First-principles data

Within PET-OMat-S (machine-learned potential), Tl₃SbCl₆ (Fm-3m) (at p = 6 GPa) is found to have an average volume per atom of 29.6 A^3/atom.

Co₂Pt₂SiGe (P3m1) was studied in PET-OMat-S (machine-learned potential), where its average volume per atom equals 14.0 A^3/atom.

Within SevenNet-0 (machine-learned potential), L10 TiGa (+1.6% (001) biaxial strain) is found to have an average volume per atom of 15.9 A^3/atom.

Within PBE, LiAu2 (P-3m1) (+3.6% biaxial strain in the (0001) plane) is found to have an average volume per atom of 17.2 A^3/atom.

Within PBEsol, Ca₂BiTaO₆ (I4/m) is found to have an average volume per atom of 14.0 A^3/atom.

Within LDA, silver tantalate (R-3c) (uniaxial strain ∥ [0001]: -1.5%) is found to have an average volume per atom of 11.6 A^3/atom. As measured, unstrained AgTaO3 (R3c) has a volume of 12.10 Å³/atom (diffraction).

Within r2SCAN, Ga₃PSb₂ (P3m1) is found to have an average volume per atom of 25.9 A^3/atom.

SrPbTi2O6 (P4/mmm) was studied in LAK, where its average volume per atom equals 12.4 A^3/atom.

Within LDA, CuInGeS₄ (I-4) (-1.2% (001) biaxial strain) is found to have an average volume per atom of 20.7 A^3/atom.

Co₄SiGe₃ (R3) was studied in PBE, where its average volume per atom equals 12.0 A^3/atom.

TaCo₂ (Fd-3m) (+1% (111) biaxial strain) was studied in EAM (force field), where its average volume per atom equals 13.2 A^3/atom. In experiments on unstrained TaCo2 (Fd-3m), the volume is 12.59 Å³/atom (diffraction).

Hg2ZnSe3 (C2) was studied in SevenNet-0+D3(BJ) (machine-learned potential), where its average volume per atom equals 24.6 A^3/atom.